Calculations on FeF2 in C2/m with r2SCAN+U+rVV10 yield a cell volume per atom of 12.3 Å³/atom. In the lab, FeF2 (P42/mnm) shows a volume of 12.16 Å³/atom (diffraction).

Calculations on ThUHg6 in P-3m1 with GGA-PBE yield a cell volume per atom of 25.1 Å³/atom.

With r²SCAN, we obtain for B4Fe2Ni2Zn in Immm a cell volume per atom of 8.6 Å³/atom.

Calculations on NbO3Ra in P63/mmc with r²SCAN yield a cell volume per atom of 15.1 Å³/atom.

With r²SCAN, we obtain for CuGaY2 in Amm2 a cell volume per atom of 22.7 Å³/atom.

With r2SCAN+rVV10, we obtain for K3Nb3O13Si2 in P-62m a cell volume per atom of 13.2 Å³/atom. Experimentally, it has a volume of 13.53 Å³/atom (diffraction).

With r²SCAN, we obtain for Al2F2O5Yb3 in I4/mmm a cell volume per atom of 11.3 Å³/atom.

With r²SCAN, we obtain for LiMnP in P4/nmm a cell volume per atom of 15.8 Å³/atom.

With GGA-PBE, we obtain for Ba2GdNbO6 in I4/m a cell volume per atom of 15.6 Å³/atom. Experiment gives it a volume of 15.33 Å³/atom (diffraction).

Calculations on IrLaO6Sc in C2/m with r²SCAN yield a cell volume per atom of 13.7 Å³/atom.

Calculations on B5MoNb4 in Cmcm with GGA-PBE yield a cell volume per atom of 11.2 Å³/atom.

Calculations on AgBaFS in P4/nmm with HSE06 yield a cell volume per atom of 21.2 Å³/atom.